At the r²SCAN level, LiFe6Ge5 [R-3m] shows a maximum local magnetic moment of 2.54 Bohr magnetons, a magnetization of 0.01 T, an absolute spin polarisation at the Fermi level of 10 % and a min(E_non-FM) − EFM of -33 meV per magnetic atom.
At the r²SCAN+U level, rutile FeF2 [P42/mnm] shows a maximum local magnetic moment of 3.45 Bohr magnetons, a magnetization of 0.00 T and a min(E_non-FM) − EFM of -19 meV per magnetic atom. Experiment gives it an ordered moment of 4 μB (for Fe, 23 K). Experiment gives FeF2 (amorphous) a saturation moment per atom of 1.3 μB (film, approximate; saturated at high field, below 21 K, magnetization).
According to r²SCAN+U+rVV10, TaMoO5 [C2/c] has a maximum local magnetic moment of 0.52 Bohr magnetons, a magnetization of 0.00 T and a min(E_non-FM) − EFM of -1 meV per magnetic atom.
According to HSE, Ca2Mn3O8 [#12] has a maximum local magnetic moment of 2.61 Bohr magnetons, a magnetization of 0.00 T and a min(E_non-FM) − EFM of -8 meV per magnetic atom. In experiments on it, the ordered moment is 2 μB (for Mn, 4 K, neutron powder diffraction).
At the r²SCAN+rVV10 level, In15TcSe16S8 [#1] (remark: the magnetic order is undecided) shows a maximum local magnetic moment of 2.36 Bohr magnetons, a magnetization of 0.04 T and a min(E_non-FM) − EFM of -1 meV per magnetic atom.
According to r²SCAN+U+rVV10, Ni2(TeO3)Cl2 [#11] has a maximum local magnetic moment of 1.67 Bohr magnetons, a magnetization of 0.00 T and a min(E_non-FM) − EFM of -15 meV per magnetic atom.
According to r²SCAN+U, Cu8MnAl15O32 [#12] (remark: the magnetic order is undecided) has a maximum local magnetic moment of 2.70 Bohr magnetons, a magnetization of 0.09 T, an absolute spin polarisation at the Fermi level of 100 % and a min(E_non-FM) − EFM of -4 meV per magnetic atom.
According to r²SCAN+rVV10, MnCo [#221] has a maximum local magnetic moment of 3.00 Bohr magnetons, a magnetization of 2.07 T, an absolute spin polarisation at the Fermi level of 86 % and a min(E_non-FM) − EFM of 55 meV per magnetic atom.